We ran r2SCAN on TmGa2Te3 (space group Immm) and found that its formation energy per atom is -0.7 eV/atom.
When monoclinic LaVO₄ is calculated with HSE06, the calculated minimum direct band gap is 5.25 eV and the calculated Eg (with SOC) is 5.15 eV. In the lab, it shows a band gap of 3.5 eV (monoclinic monazite, powder).
We ran r2SCAN on Zr₆ON₂ (space group #58) and found that its average volume per atom is 16 Å3/atom.
We ran r2SCAN on a (001) slab of CuAl₃Sb₂Te₂ (space group #115) (remark: may be polar) and found that its surface energy per unit area is 0.9 J/m².
We ran r2SCAN on a (100) slab of silver zinc gold iodide AgZnAuI₄ (space group #82) and found that its surface energy per unit area is 0.1 J/m².
When TiV2O6 (space group P21) is calculated with HSE06, on the structure from r2SCAN+U, the high-frequency dielectric constant ε∞ is 6.90.
When AlSiCN (space group P3m1) (temperature: 300) is calculated with HSE06, the maximum directional lattice thermal conductivity κ_lat at T = 300 K (BTE with HSE06 force constants) is 349.99 W/m·K, the mean phonon thermal conductivity κph at 300 K for isotopically pure material (Boltzmann transport, HSE06) is 321.70 W/m·K, the τ_4ph⁻¹/τ_tot⁻¹ for heat-carrying phonons at T = 300 K (HSE06, Boltzmann equation) is 1.6 %, the phonon MFP at 50% of cumulative κL at 300 K from the HSE06 Boltzmann transport equation is 494.8 nm, the κ_lat (a axis, 300 K, HSE06 BTE) is 349.99 W/m·K and the κL along b at 300 K (BTE, HSE06) is 349.99 W/m·K.
When KPrSnTeSe₂ (space group #156) is calculated with r2SCAN+rVV10, the formation energy per atom is -1.4 eV/atom.